Computed values

Calculations on a neutral nickel-on-cobalt antisite (11-fold site) in trigonal Fe2Co2PtNi in P3m1 (36-atom supercell, elemental reference states) with HSE06 hybrid DFT (remark: doubtful: it includes the strain energy of another functional's geometry) yield an E_form of -0.18 eV.

Calculations on the (100) surface of In3AsS2 in Immm (7.9 Å film) with DFT-LDA (remark: doubtful) yield a work function of 4.81 eV.

Calculations on Zr3RhPd2Al3 in P-62m with DFT (PBEsol) yield an atomic volume of 17.2 Å³ per atom.

Calculations on weberite Ca2Sb2O7 with HSE06 hybrid DFT yield an atomic volume of 12.7 Å³ per atom. As measured, Ca2Sb2O7 (Fd-3m) has a volume of 12.27 Å³/atom (diffraction).

Calculations on rhombohedral Pt3PdSe8 in R-3m with rVV10 yield a formation energy from the elements of -0.30 eV per atom.

Calculations on tetragonal Fe8Co in I4/mmm with WC yield a N(E) within ~0.4 eV of EF of 0.859 states/eV per atom, a degree of spin polarisation around EF of 14.32 % and a maximum atom-resolved spin moment of 2.444 Bohr magnetons.

With PET-OMat-S (machine-learned potential), we obtain for orthorhombic CeNiSi4 in Cmcm an elastic Debye temperature θD of 384.8 K.

With DFT-LDA, we obtain for a germanium dopant on a silicon site (site 3 of 9) in trigonal SnSi3 in P3m1 (substitution level 1/27) (remark: doubtful: it includes the strain energy of another functional's geometry) a substitution energy of -0.06 eV.